formula & space group & system & functional & remark & result & expt. \\
\hline
Ti2Ag & Cmmm, No. 65 & - & HSE06 & - & calculated band gap Eg 0.00 eV & - \\
Fr3HBr2 & P-3m1, No. 164 & - & HSE06 & - & calculated band gap Eg 3.46 eV & - \\
HfSn2 & Cmcm, No. 63 & - & r2SCAN & - & average volume per atom 22.7 Å³/atom & - \\
2H-CuAlO2 & P63/mmc & +1.5% biaxial strain in the (10-10) plane & PBEsol & - & average volume per atom 10.2 Å³/atom & unstrained CuAlO2 (P63/mmc): volume = 9.99 Å³/atom (diffraction) \\
CoPd5 & Cmmm, No. 65 & parallel (FM) spin order & PBEsol & - & unit cell dimension a 3.808 Å; b-axis lattice constant 11.48 Å; unit-cell edge length c 3.840 Å; crystal density 11.69 g/cm^3; mean nearest-neighbour (NN) spacing 2.668 Å & - \\
Hf3Ni & Cmcm, No. 63 & - & PBEsol & - & formation enthalpy -0.25 eV per atom & - \\
TiRuPt2Si5 & P3m1, No. 156 & +1.5% strain applied along the [0001] axis & optB86b-vdW & - & density of states within about 0.2 eV of the Fermi energy 0.363 states/eV per atom & - \\
Y2AgCd & P4/mmm & +2.4% biaxial strain in the (001) plane & PBEsol & doubtful & strain energy 6.596 meV/atom & - \\
ZrNbPt2Pd4 & P4/mmm, No. 123 & - & SevenNet-0 (machine-learned potential) & - & average volume per atom 16.2 Å³/atom & - \\
hexagonal Sb2Te & P-3m1 & +3% uniaxial strain along [11-20], other dimensions held & OFR2 & - & density of states within about 0.2 eV of the Fermi energy 0.068 states/eV per atom & - \\
Ti3IrNi3Si5 & R3m & on the lattice of V3IrNi3Si5 & PBEsol & - & density of states within about 0.4 eV of the Fermi energy 0.474 states/eV per atom & - \\
Ti3Mo5 & P4/mmm, No. 123 & - & LDA & - & density of states within about 0.2 eV of the Fermi energy 1.063 states/eV per atom & - \\
C2H6N10O2 & P-1 & -2% biaxial strain in the (001) plane & r2SCAN+D3(BJ) & doubtful & hole eff. mass (directional harmonic avg.) 3.868 mₑ & - \\
Fe9Ge & C2/m, No. 12 & +2.4% uniaxial deformation along [001], cell otherwise fixed & r2SCAN & - & net magnetization 2.26 μB per atom & - \\
Ti2Sb & P6_3/mmc, No. 194 & - & MACE-MPA-0 (machine-learned potential) & - & Voigt–Reuss–Hill shear modulus 41.30 GPa; Young's modulus (Voigt–Reuss–Hill average) 111.8 GPa; c11 216.9 GPa; c12 125.7 GPa; c13 46.05 GPa; c33 279.3 GPa & - \\
Pb3CdSnS5 & R3m & - & r2SCAN & - & formation enthalpy -0.61 eV per atom & - \\